Simulation summary

[HSE06, corrected for spin-orbit coupling] SbSBr (Pnma): computed E_g^dir = 2.33 eV; vs lab value: optical gap = 2.2 eV (approximate, light absorption)
[G0W0 from r2SCAN, plus r2SCAN's shift by spin-orbit coupling] mercury(II) chloride (Pnma), r2SCAN+rVV10 optimized structure: computed E_g^dir = 5.17 eV; vs lab value: band gap = 4.4 eV
[PBE0] pyrite-type SiAs2 (Pa-3): cell parameter a = 6.014 Å; vs lab value: a = 6.023 Å (diffraction)
[CAM-B3LYP] scheelite-type PWO, structure from r2SCAN relaxation: computed electronic band gap = 7.35 eV; vs lab value: optical gap = 4.2 eV (room-temperature reflectance maximum)
[HSE06, corrected for spin-orbit coupling] CsCdAuS2 (Cmme): formation energy from the elements = -0.82 eV/atom
[rev-vdW-DF2] Na2ZnGe2S6 (Cc): volume per atom = 23.1 Å3/atom; vs lab value: volume = 22.68 Å³/atom (293 K, diffraction)
[revPBE] MnB4 (P21/c): isotropic modulus of rigidity = 234 GPa, E (polycrystalline average) = 543 GPa, Poisson's ratio (polycrystalline average) = 0.159, second-order elastic constant C11 = 508 GPa, second-order elastic constant C12 = 84.0 GPa, second-order elastic constant C13 = 97.8 GPa
[revTPSS] beta-disodium disulfide: volume per atom = 22.4 Å3/atom; vs lab value: Na2S2 (R-3m): volume = 26.23 Å³/atom (diffraction)
[r2SCANh] 1T-zirconium diselenide (P-3m1): cell parameter a = 3.811 Å, lattice constant c = 6.422 Å; vs lab value: a = 3.77 Å (CdI2 type)
[r2SCAN+rVV10] half-Heusler HfCoSb: bulk elastic modulus = 157 GPa
[BLYP] Tl4Ta2S11 (P-1) (remark: it relaxed far from the starting structure): cell parameter a = 8.624 Å, b-axis lattice constant = 9.755 Å, lattice constant c = 14.020 Å, lattice angle α = 72.17 degrees, unit cell parameter beta = 89.02 degrees, unit-cell parameter γ = 83.74 degrees
[r²SCAN] jeppeite (potassium hexatitanate): cohesive energy E_coh = 6.37 eV/atom
[r²SCAN] potassium tetrasilicate wadeite: cell parameter a = 6.615 Å, lattice constant c = 9.532 Å; vs lab value: a = 6.612, c = 9.51 Å (high-pressure phase K2SiSi3O9)
[r2SCAN+D3] boron subphosphide (R-3m): formation energy from the elements = -0.33 eV/atom; vs lab value: formation enthalpy = -129.7 kJ/mol (298 K, from white phosphorus; uncertainty up to 25 kcal/mol; assumed Debye temperature used, vapour equilibrium)
[r2SCANh] pyrochlore-type lanthanum zirconate: second-order elastic constant C33 = 289 GPa, second-order elastic constant C44 = 96.0 GPa, second-order elastic constant C66 = 96.0 GPa
[vdW-DF2] sulvanite Cu3NbSe4 (P-43m): formation energy from the elements = -0.53 eV/atom
[an optimally tuned hybrid with spin-orbit coupling] TlCl (Pm-3m), on the r2SCAN+rVV10 structure: computed E_g^dir = 3.19 eV; vs lab value: smallest direct gap = 3.41 eV (CsCl structure, 4.2 K, X6+ to X6-)
[optB86b-vdW] zinc arsenide (P42/nmc): volume per atom = 20.5 Å3/atom; vs lab value: volume = 20.33 Å³/atom (diffraction)
[r²SCAN] erlichmanite (osmium disulfide): volume per atom = 14.9 Å3/atom; vs lab value: volume = 14.79 Å³/atom (diffraction)
[r2SCAN+D3] X2 phase YSO: cell parameter a = 14.400 Å, b-axis lattice constant = 6.701 Å, lattice constant c = 10.378 Å, unit cell parameter beta = 122.22 degrees; vs lab value: a = 14.406, b = 6.728, c = 10.421 Å (diffraction, on the paper's own axes)
[RPBE] demicheleite-(Br) (bismuth sulfide bromide) (remark: it relaxed far from the starting structure): computed electronic band gap = 2.14 eV; vs lab value: optical gap = 1.96 eV (optical absorption)
[SCAN] AgCd2GaS4 (Pmn21): cell parameter a = 8.146 Å, b-axis lattice constant = 6.906 Å, lattice constant c = 6.616 Å; vs lab value: a = 8.139, b = 6.939, c = 6.601 Å (293 K, diffraction, on the paper's own axes)
[GGA-PBE] STGS (P321): volume per atom = 13.6 Å3/atom; vs lab value: volume = 13.15 Å³/atom (diffraction)
[HSE] β-brass (CuZn) (Pm-3m): volume per atom = 13.0 Å3/atom; vs lab value: volume = 12.77 Å³/atom (diffraction)
[HSE] T′-phase neodymium cuprate (remark: 4f levels left out): computed electronic band gap = 2.34 eV
[G0W0 from r2SCAN] CsTa3O6(SeO3)2 (P-3m1), structure from r2SCAN relaxation: computed electronic band gap = 4.73 eV
[vdW-DF-cx] zincochromite (zinc chromite): second-order elastic constant C33 = 258 GPa, second-order elastic constant C44 = 68.5 GPa, second-order elastic constant C66 = 68.5 GPa
[PBE+U] Sr2Co2O5 (Ima2): second-order elastic constant C33 = 147 GPa, second-order elastic constant C44 = 36.4 GPa, second-order elastic constant C66 = 54.5 GPa
[HSE06+D3] NaCeP2Se6 (P21/c): spin moment of cerium = 0.99 μB
[HSE] CsInCl3 (I4/m): formation energy from the elements = -1.58 eV/atom
[RPBE] YCu2 (Imma): isotropic modulus of rigidity = 19.9 GPa, E (polycrystalline average) = 54.6 GPa, Poisson's ratio (polycrystalline average) = 0.374, second-order elastic constant C11 = 116 GPa, second-order elastic constant C12 = 50.6 GPa, second-order elastic constant C13 = 77.6 GPa
[MS2] MnGa4 (Im-3m): formation energy from the elements = -0.18 eV/atom